Calculated properties

## MnHf3N3 (space group P4/mmm), compare: mixture
LDA results
volume in LDA: 11.27 Å³ per atom
formation energy in LDA: -1.795 eV per atom
largest moment on an atom in LDA: 0.54 μB

## Ga5CoY (space group P4/mmm, #123), compare: unasked
LDA results
volume in LDA: 16.10 Å³ per atom
formation energy in LDA: -0.536 eV per atom

## ZnNiGe (space group F-43m, #216), compare: mixture
LDA results
volume in LDA: 13.96 Å³ per atom
formation energy in LDA: -0.219 eV per atom

## SnCuPd2 (space group Fm-3m, #225), compare: mixture
LDA results
volume in LDA: 14.67 Å³ per atom
formation energy in LDA: -0.406 eV per atom

## Mo3Li4Cs2O12 (space group P1, #1), compare: elements
LDA results
volume in LDA: 17.65 Å³ per atom
formation energy in LDA: -2.360 eV per atom

## BeLi2O2 (space group Iba2, #45), compare: structure
LDA results
volume in LDA: 7.33 Å³ per atom
formation energy in LDA: -2.460 eV per atom

## Zr5Sb3 (space group P63/mcm, #193), compare: elements
LDA results
volume in LDA: 21.38 Å³ per atom
formation energy in LDA: -0.754 eV per atom
largest moment on an atom in LDA: 0.00 μB

## HfCaSr3O6 (space group R-3c, #167), compare: mixture
LDA results
volume in LDA: 14.34 Å³ per atom
formation energy in LDA: -3.373 eV per atom

## RhTaP (space group Pnma, #62), compare: mixture
LDA results
volume in LDA: 13.63 Å³ per atom
formation energy in LDA: -0.901 eV per atom

## Al3Sc3Fe2O12 (space group Ia-3d, #230), compare: mixture
LDA results
volume in LDA: 9.99 Å³ per atom
formation energy in LDA: -2.974 eV per atom
largest moment on an atom in LDA: 3.72 μB

## CdBiNa3O5 (space group P-1, #2), compare: mixture
LDA results
volume in LDA: 12.38 Å³ per atom
formation energy in LDA: -1.573 eV per atom

## L21 GaTiFe2, compare: mixture
LDA results
volume in LDA: 11.52 Å³ per atom
formation energy in LDA: -0.423 eV per atom
largest moment on an atom in LDA: 0.51 μB
observed: volume = 12.54 Å³/atom (diffraction)

## rock-salt-derived NbMg2N3 (space group C2/m, #12), compare: structure
LDA results
volume in LDA: 10.05 Å³ per atom
formation energy in LDA: -1.328 eV per atom

## OsLaI (space group P-3m1, #164), compare: mixture
LDA results
volume in LDA: 30.07 Å³ per atom
formation energy in LDA: -0.728 eV per atom

## ordered Ge0.5Si0.5O2 (space group R3, #146), compare: mixture
LDA results
volume in LDA: 18.75 Å³ per atom
formation energy in LDA: -2.458 eV per atom

## BeScGe (space group I41md, #109), compare: elements
LDA results
volume in LDA: 14.79 Å³ per atom
formation energy in LDA: -0.650 eV per atom

## MoBa3O6 (space group P21/c, #14), compare: mixture
LDA results
volume in LDA: 16.00 Å³ per atom
formation energy in LDA: -2.902 eV per atom

## Fr2GeRnF6 (space group I4/mmm, #139), compare: mixture
LDA results
volume in LDA: 21.59 Å³ per atom
formation energy in LDA: -2.641 eV per atom

## GdPd2Sn (space group Fm-3m), compare: structure
LDA results
volume in LDA: 18.49 Å³ per atom
formation energy in LDA: -0.858 eV per atom
largest moment on an atom in LDA: 6.93 μB

## (PH4)(HF2) (space group P-421m), compare: mixture
LDA results
volume in LDA: 8.54 Å³ per atom
formation energy in LDA: -0.973 eV per atom

## K4NbSb3O12 (space group R-3m), compare: mixture
LDA results
volume in LDA: 14.16 Å³ per atom
formation energy in LDA: -2.124 eV per atom

## 211 MAX phase AlNb2C, compare: mixture
LDA results
volume in LDA: 14.06 Å³ per atom
formation energy in LDA: -0.579 eV per atom

## CuZrSi2 (space group P4/nmm, #129), compare: mixture
LDA results
volume in LDA: 14.80 Å³ per atom
formation energy in LDA: -0.615 eV per atom

## Cd(OH)Cl·4H2O (space group P1, #1), compare: mixture
LDA results
volume in LDA: 9.09 Å³ per atom
formation energy in LDA: -1.262 eV per atom